RbKAu2 in Fm-3m, at 1 GPa by PBE => computed VBM–CBM gap 0.00 eV
monoclinic Sn2SiGeS4Se4 in C2 by GLLB-SC => computed VBM–CBM gap 3.24 eV
Al2GaBAs4 in P-42m, +1.2% biaxial strain in the (001) plane by PBEsol => computed VBM–CBM gap 0.38 eV
KLuSn2O6 in Amm2, at 1.5 GPa by PBEsol => computed VBM–CBM gap 1.55 eV
GeSSe, sheet, -1% biaxial strain in its plane by HSE06+D3(BJ) => computed VBM–CBM gap 0.53 eV
monoclinic GaAl2N3 in Cm, Cm order with 50% unlike pairs by HSE06@PBE => computed VBM–CBM gap 4.50 eV; vs lab value: GaAl2N3 (alloy, P63mc): band gap = 4.87 eV (film, optical transmittance and reflectance)
hexagonal InGaS2 in P-6m2, +2% biaxial strain in the (0001) plane by r²SCAN+D3(BJ) => computed VBM–CBM gap 1.06 eV
hexagonal Ta5Si3 in P63/mcm by RPBE => computed VBM–CBM gap 0.00 eV; vs lab value: band gap = 0 eV (hexagonal, metallic, no gap)
3C-SiC in F-43m, at 10 GPa by PBE0@PBE => computed VBM–CBM gap 2.88 eV; vs lab value: SiC (3C, F-43m) at ambient pressure: band gap = 2.36 eV (298 K)
rhombohedral Zr2Rh4AlBi in R-3m by HSE06 => computed VBM–CBM gap 0.00 eV
Nb2CAs MAX phase in P63/mmc, -1.5% biaxial strain in the (0001) plane by PBEsol => computed VBM–CBM gap 0.00 eV; vs lab value: unstrained Nb2CAs (P63/mmc): band gap = 0 eV (a metal, no gap)
orthorhombic V4GaAlB4 in Cmmm by PBEsol => computed VBM–CBM gap 0.00 eV